Crystal; Space group; System; lab value; Theory; Remark; Result
Nb7Mo; I4/mmm; -; -; OFR2; -; V/N 17.3 Å³/atom
LiNbO2; P63/mmc; -; volume = 9.66 Å³/atom (diffraction); SOGGA; -; V/N 9.3 Å³/atom
AuK2Br2Cl2; Cmmm; -1% (001) biaxial strain; -; vdW-DF3-opt1; -; "D(E) averaged from about 0.2 eV below to about 0.2 eV above EF 0.396 states/eV per atom; energy difference ΔE with respect to the unstrained lattice 0.762 meV atom⁻¹; mean in-plane normal stress in the tension-positive convention -0.436 GPa"
PbMnY; P63/mmc; lattice fixed to that of ScMnPb; -; HISS; -; magnetic moment per atom 1.54 μB per atom
Ag3PS4; P-43m; +0.5% (111) biaxial strain; unstrained Ag3PS4 (Pmn21): volume = 21.32 Å³/atom (diffraction); CAM-B3LYP; -; V/N 22.7 Å³/atom
BaCaBeSb2; Cmc21; at 1 GPa; -; r2SCANh+SOC; -; calculated Eg 0.60 eV
GeS2; Fdd2; -; volume = 24.82 Å³/atom (diffraction); DFT (PBEsol); -; V/N 27.5 Å³/atom
AgPd2W; P4/mmm; -; -; EAM (force field); -; "elastic stiffness coefficient c44 49.11 GPa; Poisson's ratio from the Hill-averaged bulk and shear moduli 0.381; longitudinal sound velocity vl (polycrystalline) 3.663 km s⁻¹; polycrystalline transverse sound velocity 1.607 km s⁻¹; Debye temperature (elastic) 212.7 K"
Ni3Sc2Ca; P4/mmm; -; -; r2SCAN meta-GGA; -; "unit-cell edge length a 3.208 angstrom; c-axis lattice parameter 9.851 angstrom; mass density 5.012 g/cm3; avg. NN distance rNN 2.718 angstrom"
ordered NbS0.75Se1.25; P3m1; -; -; GFN1-xTB (tight binding); -; V/N 16.9 Å³/atom
ordered Zr0.5Ti0.5As; P-3m1; -; -; HSE06 hybrid DFT; -; V/N 18.7 Å³/atom
Al2Mg2Te4Se; P-3m1; uniaxial strain ∥ [1-100]: +1%; -; HSE06+D3; doubtful: the cell may not be fully relaxed; "unit-cell edge length a 4.156 angstrom; c-axis lattice parameter 17.19 angstrom; mass density 4.502 g/cm3; avg. NN distance rNN 2.648 angstrom; mean transverse strain ε_trans -0.504 %"
ScLaAsTe; R3m; -; -; r2SCAN meta-GGA; -; "resistivity–mean free path product in the basal plane 17.65 10⁻¹⁶ Ω m²; ρ × λ parallel to the c axis 59.31 10⁻¹⁶ Ω m²"
ZnCoRhNb; I-4m2; under 20 GPa pressure; -; BEEF-vdW; -; "D(E) averaged from about 0.2 eV below to about 0.2 eV above EF 0.425 states/eV per atom; mean Fermi velocity ⟨vF⟩ 4.723 10⁵ m/s"
In3ScSr2O8; Cm; -; -; r2SCAN meta-GGA; -; "average distance between Sc and its 6 nearest neighbours 2.163 angstrom; average distance between In and its 6 nearest neighbours 2.216 angstrom"
ordered In0.25Al0.25Ga0.5As0.5Sb0.5; Pm; -; -; DFT-LDA; -; calculated Eg 0.00 eV
NiPd2Sc3; P4/mmm; uniaxial strain ∥ [110]: -2%; -; optB88-vdW; -; calculated Eg 0.00 eV
TaTl2KO4; Cm; -1% (001) biaxial strain; -; optB86b-vdW; -; calculated Eg 2.97 eV
ordered Sn0.2Ge0.1Si0.7; Imm2; -; -; PET-OMat-S (machine-learned potential); -; bulk modulus K 70 GPa
RuRh; Pm-3m; lattice fixed to that of RhAl; -; r2SCAN meta-GGA; -; "D(E) averaged from about 0.2 eV below to about 0.2 eV above EF 1.959 states/eV per atom; mean Fermi velocity ⟨vF⟩ 3.283 10⁵ m/s"
ordered PtSi0.5Ge1.5; P3m1; -; -; DFT (PBEsol); -; D(E) averaged from about 0.2 eV below to about 0.2 eV above EF 0.406 states/eV per atom
Ti2SnSe6; R-3; -; -; r2SCAN+D3(BJ); -; heat of formation -0.95 eV per atom
Na3As; Pm-3m; -; -; WC; -; calculated Eg 0.27 eV
GaZn2Zr; I4/mmm; -; -; DFT (PBEsol); -; V/N 16.5 Å³/atom